Within PET-OMAD-S (machine-learned potential), Ag2AlGaTe4 [I-4] is found to have a formation energy of -0.2 eV atom⁻¹.

Within DFT (PBE), tetragonal Hf2CN [P4/mmm] is found to have an atomic volume of 12 Å3/atom.

tetragonal Mo2NbCN2 [I4mm] was studied in DFT (PBEsol), where its c-axis resistivity scaling figure of merit (ρ0λ) equals 41.88 10⁻¹⁶ Ω m².

Within AM05, 3R-CaGe2 is found to have an atomic volume of 24 Å3/atom.

Within PET-OMAD-S (machine-learned potential), LaBi3 [Pm-3m] (remark: without LO-TO splitting) is found to have an ω_max(Γ) of 98 cm^-1.

cubic LiIrGa2 [Fm-3m] was studied in DFT (PBEsol), where its atomic volume equals 14 Å3/atom. When it is measured, the volume is 13.53 Å³/atom (diffraction).

Within DFT (r2SCAN), CrB-type NbB is found to have an atomic volume of 11 Å3/atom. In experiments on it, the volume is 11.39 Å³/atom (diffraction).

Within DFT (PBEsol), tetragonal Ti2CuAl [I4/mmm] is found to have an electronic density of states near the Fermi level (within about 0.2 eV) of 1.166 states/eV per atom, a Fermi-surface average of vF of 3.220 10⁵ m/s, an elastic constant C11 of 165.2 GPa, an elastic constant C12 of 96.24 GPa, an elastic constant C13 of 117.1 GPa and an elastic constant C33 of 178.8 GPa.

Within DFT (PBEsol), tetragonal Sc2AlN3 [I4/mmm] (+3% uniaxial strain along [001]) is found to have an elastic constant C33 of 294.2 GPa, an elastic constant C44 of 176.1 GPa, an energy relative to the unstrained structure of 8.653 meV/atom, a σ (uniaxial, tension positive) of 8.688 GPa, a Poisson's ratio (Voigt–Reuss–Hill average) of 0.185 and a speed of sound (longitudinal, polycrystalline) of 9.939 km/s.

Within DFT (PBEsol), antifluorite Rb2Se [Fm-3m] (-0.75% biaxial strain in the (001) plane) is found to have an energy relative to the unstrained structure of 0.684 meV/atom and a direction-averaged in-plane stress σip (positive for tension) of -0.224 GPa.

trigonal WSiC2 [P3m1] was studied in PET-MAD-S 1.6 (machine-learned potential), where its lowest optical-branch frequency at the BZ center (negative for an imaginary mode) equals 169.6 cm^-1.

tetragonal NiAgRu2 [P4/mmm] was studied in DFT (PBEsol), where its calculated bandgap energy equals 0.0 eV.

tetragonal BeZnS2 [P-4m2] was studied in DFT (r2SCAN), where its atomic volume equals 17 Å3/atom.

Within DFT (PBEsol), cubic GaAs (at 3 GPa) is found to have a calculated bandgap energy of 0.7 eV. In the lab, GaAs (zincblende, F-43m) at ambient pressure shows a band gap of 1.4 eV.

Within DFT (PBEsol), B2 MgAu is found to have an atomic volume of 17 Å3/atom. Experimentally, MgAu (Pm-3m) has a volume of 17.31 Å³/atom (diffraction).

cubic CoCuAl2 [Fm-3m] was studied in PET-OMat-S (machine-learned potential), where its atomic volume equals 12 Å3/atom.

Within DFT (PBE), tetragonal NbAlC [P4/nmm] is found to have an electronic density of states near the Fermi level (within about 0.2 eV) of 0.455 states/eV per atom.

Within MACE-MPA-0 (machine-learned potential), tetragonal MoTaNbC3 [I4mm] (remark: without LO-TO splitting) is found to have an ω_max(Γ) of 600 cm^-1.

cubic AlP (at 4 GPa) was studied in PBEsol on HSE06 bands+SOC, where its direction-averaged μe at room temperature equals 589.8 cm2/V·s and its isotropically averaged hole mobility (T = 300 K) equals 99.87 cm2/V·s. In the lab, AlP (zincblende, F-43m) at ambient pressure shows an electron mobility of 80 cm²/(V s) (300 K, high-purity).

Within DFT (r2SCAN), tetragonal TaMoW2 [P4/mmm] (remark: without LO-TO splitting) is found to have an ω_max(Γ) of 234 cm^-1.

Within DFT (PBEsol), trigonal VNbCN [P3m1] (remark: without LO-TO splitting) is found to have an ω_max(Γ) of 739 cm^-1.

NiAs-type PtSn (-2.4% biaxial strain in the (0001) plane) was studied in DFT (PBEsol), where its a equals 4.025 Å, its cell parameter along the c axis equals 5.532 Å, its mass density equals 13.43 g/cm³, its nearest-neighbor distance averaged over all atoms equals 2.704 Å, its smallest first-neighbour distance of platinum equals 2.704 Å and its longest center-to-vertex distance in the Pt coordination polyhedron equals 2.766 Å. When unstrained PtSn (NiAs type, P63/mmc) is measured, a = 4.1, c = 5.43 Å. When unstrained PtSn (niggliite, nickeline group, P63/mmc) is measured, the density is 13.18 g/cm³.

rhombohedral Ba2CuO2I [R-3m] was studied in DFT (PBEsol), where its mass density equals 5.127 g/cm³, its nearest-neighbor distance averaged over all atoms equals 2.348 Å, its a equals 4.291 Å, its cell parameter along the c axis equals 30.29 Å and its mean bond length between the I site and its 6 nearest neighbours equals 3.591 Å.

Within GW (G0W0@PBE), TiSiC2 [P-4m2] (-1% biaxial strain in the (110) plane) is found to have a calculated bandgap energy of 0.8 eV.